Computed values

Crystal; Symmetry; Functional; Result; experimental value
monoclinic AsSeI; P21/c; r2SCAN+rVV10; volume 30.0 Å³ per atom; volume 30.09 Å³/atom (diffraction)
rhombohedral PtVS2; R-3m; DFT (r2SCAN); "interband ε2 (0.5 eV) 44; interband ε2 (0.75 eV) 39; interband ε2 (1 eV) 33; interband ε2 (1.25 eV) 30; interband ε2 (1.5 eV) 23; interband ε2 (2 eV) 15"; -
tetragonal RbInTe2; I4/mcm; r2SCAN+rVV10; "electron density of states mass 0.31 m_e; effective density of conduction states at 300 K 4.4e+18 per cm³; distance to the next conduction band 1.80 eV; hole mass 0.84 m_e; hole density of states mass 2.5 m_e; effective density of valence states at 300 K 9.7e+19 per cm³"; -
cubic K2NaCrH6; Fm-3m; DFT (r2SCAN); "electrons per atom (filled shells, K 3p) 6.0; band centre from the valence band top (filled shells, K 3p) -12.56 eV; electrons per atom (filled shells, Cr 3d) 4.8; band centre from the valence band top (filled shells, Cr 3d) -0.58 eV; electrons per atom (filled shells, H 1s) 1.4; band centre from the valence band top (filled shells, H 1s) -1.54 eV"; -
SrIr2Si2; P4/nmm; DFT (r2SCAN); "unscreened plasma energy of free electrons 4.12 eV; least unscreened plasma energy over polarisations 2.07 eV; lowest plasmon 17.13 eV; plasmonic quality −ε1/ε2 at 633 nm 0.38; sunlight absorbed by an opaque piece 41 %; daylight through a 10 nm film 35 %"; -
orthorhombic Mn5FeCo6; Cmmm; DFT (r2SCAN); "shear modulus 115 GPa; Young's modulus 291 GPa; Poisson ratio 0.27; density 8.26 g/cm³; hydrostatic bulk modulus 208 GPa; universal anisotropy index 0.21"; -
triclinic AgZn4Ga2; P1; DFT (r2SCAN); "electrons per atom (filled shells, Ga 4p) 2.8; band centre from the Fermi level (filled shells, Ga 4p) -3.59 eV"; -
orthorhombic TiVO4; C2221; r2SCAN+U; "nearest neighbours (V–O) 1.85 Å; nearest neighbours (Ti–O) 1.87 Å"; -